Calculated properties

With r²SCAN, we obtain for Ni3CdH [Pm-3m] a calculated VBM–CBM gap of 0.00 eV. With HSE, we obtain for Ba1 K6 O20 P8 [P1̄] a calculated VBM–CBM gap of 6.59 eV. Calculations on monazite LaPO₄ with HSE yield a calculated VBM–CBM gap of 7.49 eV. As measured, LaPO4 (P21/c) has a band gap of 8.7 eV. With r²SCAN+D4, we obtain for I [I4/mmm] (no spin) a calculated VBM–CBM gap of 0.00 eV. Experiment gives I (phase not stated) a band gap of 1.3 eV (approximate). Calculations on B1 F6 Lu1 [P2₁/m] with HSE yield a calculated VBM–CBM gap of 9.66 eV. With GGA-PBEsol, we obtain for BaIn2O4 [Fd-3m] a calculated VBM–CBM gap of 1.63 eV. When BaIn2O4 (monoclinic, P21/c) is measured, the band gap is 2.8 eV (powder, diffuse reflectance). Calculations on BaZnSbH [P3m1] with G0W0 with spin-orbit coupling yield a calculated VBM–CBM gap of 1.67 eV. With DD-r²SCANH with spin-orbit coupling, we obtain for Sr2BiTaO6 [P21] a calculated VBM–CBM gap of 4.81 eV. Calculations on Al1 N4 Ta1 Zn2 [I4̄] with r²SCAN yield a calculated VBM–CBM gap of 3.21 eV. With r²SCAN+rVV10, we obtain for Ca1 Na4 Sb2 [R3̄m] a calculated VBM–CBM gap of 1.35 eV. Calculations on Cs1 F6 Na1 Pb1 [F4̄3m] with HSE yield a calculated VBM–CBM gap of 5.71 eV. Calculations on Ge1 O4 Ti1 [I4₁md] with r²SCAN yield a calculated VBM–CBM gap of 1.87 eV. With r²SCAN+rVV10, we obtain for CdIn2Te3Se [P1] a calculated VBM–CBM gap of 1.28 eV. Calculations on Ac2 Sn1 Te5 Tl2 [Cm] with HSE yield a calculated VBM–CBM gap of 1.81 eV. Calculations on Ga5 O12 Pr3 [Ia3̄d] with GGA-PBEsol (remark: 4f levels left out) yield a calculated VBM–CBM gap of 3.10 eV. Calculations on Ac2 C1 N2 O2 [P3̄m1] with HSE yield a calculated VBM–CBM gap of 4.60 eV. Calculations on RhI2Cl [C2/m] with HSE yield a calculated VBM–CBM gap of 1.82 eV. Calculations on B2 Rh3 Sc1 [P6̄2m] (treated as non-magnetic) with r²SCAN yield a calculated VBM–CBM gap of 0.00 eV. Calculations on Br1 La1 Se1 [P2₁/c] with HSE yield a calculated VBM–CBM gap of 3.20 eV. Calculations on B2 S4 Sr1 [R3c] with HSE yield a calculated VBM–CBM gap of 3.24 eV. With HSE, we obtain for Hf1 O2 [Pnma] a calculated VBM–CBM gap of 6.27 eV. Measurements on Hf1 O2 (phase not stated) find a band gap of 6.0 eV (gate oxide). With r²SCAN, we obtain for MgCu₂ Laves phase a calculated VBM–CBM gap of 0.00 eV. Measurements on it find a band gap of 0 eV (metallic, no gap). With r²SCAN, we obtain for Ba1 S3 [P4̄2₁m] a calculated VBM–CBM gap of 1.78 eV. In the lab, Ba1 S3 (P-421m) shows an optical gap of 2.6 eV (give or take 0.1, at room temperature, from a Tauc plot of transmittance, on a polycrystalline film). Calculations on I1 Li1 Rb2 Se1 [P4/nmm] with DD-r²SCANH with spin-orbit coupling yield a calculated VBM–CBM gap of 4.33 eV.